Simulation summary

Formula, Symmetry, System, Method, Remark, Result, measured
zinc blende AlN co-doped with 8.33% Mg and 4.17% V on the cation sites, -, "0 GPa, Al42Mg4V2N48 quasirandom supercell, single configuration", r2SCAN+rVV10, -, effective coordination number of N 3.9; mean bond length of N 1.894 Å, -
"bare cubic TaN(100), distorted", -, "surface Ta atom (bonded to 5 N, and to C of the adsorbate; 0.6 Å below the adsorbate-free surface's top heavy atom) beside intact adsorbed AlMe2Cl, coverage 0.65 per nm²", r2SCAN on r2SCAN+rVV10 geometries, "the thin slab distorts; the surface is metastable, as it has a lower form", "Bader charge of Ta (ground state) 1.71 e; Bader charge of Ta (with the core hole, counting its charge) 1.20 e", -
clean Re(0001), -, "reaction WF6 → WF5* + F* (dissociative adsorption), cell cross-section 1.05 nm² parallel to the surface", RPBE//r2SCAN+rVV10, r2SCAN+rVV10 missed its lab check on barriers; a barrierless path may exist; a higher saddle may lie on the way; the saddle covers only a later part of the step; the saddle covers only part of the step, reverse barrier 0.46 eV, -
(111) surface of silicon with one F atop every top-layer Si atom, -, "etch step (*Si)3SiF + Br(g) → (*Si)2SiBrF + *Si• (Br• breaking the Si-Si back bond), simulation cell with a 1.15 nm² cross-section parallel to the surface", r2SCAN+rVV10, not checked against measurements; its electronic state is in doubt; without the halogen atom's spin-orbit coupling, reaction energy (from the separated reactants to the product) -1.16 eV, -
zinc oxide, -, "Si–Cu defect pair (Si_Zn–Cu_Zn), most stable configuration of each charge state", HSE06, not checked against measurements, "lowest principal value of the elastic dipole (positive if it expands the crystal) (charge +1, Fermi level at the valence band top) -1.1 eV; middle principal value of the elastic dipole (positive if it expands the crystal) (charge +1, Fermi level at the valence band top) 0.2 eV; highest principal value of the elastic dipole (positive if it expands the crystal) (charge +1, Fermi level at the valence band top) 2.6 eV", -
monoclinic ZrO2, P21/c, "interstitial N, net spin 0 μB at charge -1 and 1 μB at charge -2", HSE06, "a lower electronic state was found; one charge is never the lowest (negative U); one vibration describes it poorly; the host also self-traps holes; such barriers missed their lab check, and real ones can be far lower", classical capture barrier from the configuration-coordinate curves (hole capture at charge -2) 0.73 eV, -
hafnium silicate, "I4_1/amd, no. 141", Fe substitutional on Si, r2SCAN, -, "local moment on the Fe atom (charge +2, in its PAW sphere) 1.33 μB; local moment on the Fe atom (charge +1, in its PAW sphere) 2.32 μB; local moment on the Fe atom (charge 0, in its PAW sphere) 3.14 μB; local moment on the Fe atom (charge -1, in its PAW sphere) 3.98 μB; local moment on the Fe atom (charge -2, in its PAW sphere) 3.47 μB; local moment on the Fe atom (charge -3, in its PAW sphere) 2.88 μB", -
elementary step AlH3(N(CH3)3)(ads) → AlH2(N(CH3)3)(ads) + H(ads) on Mo(110) bearing a F precoverage of 10.7 nm⁻², -, 1.12 nm² of surface per periodic cell, optB88-vdW//rev-vdW-DF2, "the same calculation in rev-vdW-DF2 missed its lab check on clean surfaces' barriers; the layer rearranges into a higher form than its reference, and a lower one may exist; an adsorbed state may be short-lived; it may split as it lands; the layer has a lower arrangement that the search missed", activation barrier from the adsorbed reactant 0.13 eV, -
hafnium osmium phosphide (HfOsP), "P-62m, no. 189", -, PBEsol, the lattice has imaginary phonons at 295 K in one or more functionals, lattice constant a 6.3617 Å; lattice constant c 3.8082 Å, "a = 6.417, c = 3.792 Å (powder X-ray diffraction)"
ruthenium, "P6_3/mmc, no. 194", "bound vacancy–sulfur pair, sulfur uptake from H2S with H2 evolution, at a site bordered by 9 Ru, counting the cost of creating the vacancy", r2SCAN, not checked against measurements, solution energy (without zero-point energy) 2.08 eV; solution energy (with zero-point energy) 1.98 eV, -
bixbyite In2O3, Ia-3, "Mo on In's site next to Si on In's site, charge +2, spin 1, on the In site with 6 O at a mean 2.19 Å and the In site with 6 O at a mean 2.19 Å, about C1 symmetry, nucleus: Mo with 6 O at 1.92 to 2.27 Å, part of the defect and with the most spin", DD-PBE0 on HSE06 geometries, "transition-metal guests' couplings missed their lab check; the orbital term is left out, and may be large", isotropic ⁹⁵Mo hyperfine coupling a 83.4 MHz; axial ⁹⁵Mo hyperfine coupling b (A∥ = a + 2b) -11.5 MHz, -
CO on Al/Co-terminated CoAl(110) with 11.0 preadsorbed O atoms/nm², -, 0.91 nm² of surface per periodic cell, r2SCAN+rVV10//rev-vdW-DF2, "the same calculation in rev-vdW-DF2 missed its lab check on clean surfaces; the surface itself rearranges; the energy of spin polarization is rev-vdW-DF2's; the layer rearranges into a higher form than its reference, and a lower one may exist; the slab's lower magnetic state isn't used", adsorption energy (negative if bound) -2.01 eV, -